DFT results

NiCO3 in R-3c, -0.5% biaxial strain in the (0001) plane by mBJ => total magnetic moment per atom 0.00 μB per atom
BaFe2Se4 in P6322 by PBEsol => total magnetic moment per atom 0.00 μB per atom
monoclinic Sn3VS6Se2 in No. 10 by PBE+D3(BJ) => total magnetic moment per atom 0.06 μB per atom
orthorhombic RuTi2TaO8 in No. 47 by BLYP => total magnetic moment per atom 0.09 μB per atom
tetragonal FeSrNO2 in No. 123, biaxially strained by +2% in the (001) plane by r²SCAN => total magnetic moment per atom 0.50 μB per atom
orthorhombic Ni2PtMn in No. 25, biaxially strained by +1% in the (001) plane by PBEsol => total magnetic moment per atom 1.27 μB per atom
CoAgAl2 in P4/mmm by r²SCAN => total magnetic moment per atom 0.16 μB per atom
monoclinic MnCl2 in No. 12, biaxially strained by -1% in the (001) plane by LDA => total magnetic moment per atom 0.00 μB per atom
monoclinic MnCdSSe in No. 8 by PBE => total magnetic moment per atom 1.25 μB per atom
Cu4Ga2O7 in P63/mmc by PBE+U => total magnetic moment per atom 0.30 μB per atom
hexagonal YDy in No. 187 by LDA (VWN) => total magnetic moment per atom 2.34 μB per atom
MnPbF6 in P4/mmm, on the lattice of HgPbF6 by PBE => total magnetic moment per atom 0.46 μB per atom
cubic CoFeBa2O6 in No. 225 by PBEsol => total magnetic moment per atom 0.62 μB per atom
tetragonal Mn2BaAs2 in No. 139, biaxially strained by +0.5% in the (001) plane by PBEsol => total magnetic moment per atom 0.00 μB per atom
orthorhombic CrTi2Cs3F12 in No. 38 by PBEsol => total magnetic moment per atom 0.28 μB per atom
orthorhombic MnBa3P3 in No. 64 by PBE => total magnetic moment per atom 0.57 μB per atom
tetragonal BiMnRb in No. 129 by LDA => total magnetic moment per atom 0.00 μB per atom
CdI2-type FeBr2 in P-3m1, -2% uniaxial strain along [11-20] by LDA => total magnetic moment per atom 1.33 μB per atom; vs lab value: unstrained FeBr2 (P-3m1): saturation moment per atom = 1.416 μB (in a saturating field, 4.2 K, magnetization above the metamagnetic transition at 3.15 T)
MnTiCl6, sheet, +1.2% biaxial strain in its plane by PBE+D2 => total magnetic moment per atom 0.62 μB per atom
cubic Li3Fe in No. 221 by optB88-vdW => total magnetic moment per atom 0.60 μB per atom
rhombohedral NiLaO3 in No. 167 by RPBE => total magnetic moment per atom 0.11 μB per atom
rhombohedral Cr2Se3, biaxially strained by -1.2% in the (0001) plane by r²SCAN => total magnetic moment per atom 1.20 μB per atom
orthorhombic V2NaO5 in No. 59, Pmmn before relaxation by r²SCAN0 => total magnetic moment per atom 0.12 μB per atom
orthorhombic CoFeB in No. 46 by r²SCAN => total magnetic moment per atom 1.20 μB per atom
cubic PbCuCoMn in No. 216 by r²SCAN => total magnetic moment per atom 1.40 μB per atom
orthorhombic MnCrCs2F10 in No. 26 by PBE+U => total magnetic moment per atom 0.00 μB per atom
rhombohedral FeCr3Si4 in No. 146, biaxially strained by +2.4% in the (0001) plane by PBE => total magnetic moment per atom 0.36 μB per atom
tetragonal NiRhFe2 in No. 123 by PBE (remark: doubtful) => total magnetic moment per atom 1.88 μB per atom
monoclinic Li6SbFe5O12 in No. 5 by PBE+U => total magnetic moment per atom 0.21 μB per atom
Mg2Mn3AlSe8 in R-3m, -1% biaxial strain in the (11-20) plane by PBEsol => total magnetic moment per atom 0.85 μB per atom
VWN2 in P4/mmm, on the lattice of TiWN2 by PBE => total magnetic moment per atom 0.23 μB per atom
Zn2VAs2O9 in I4cm by r²SCAN => total magnetic moment per atom 0.00 μB per atom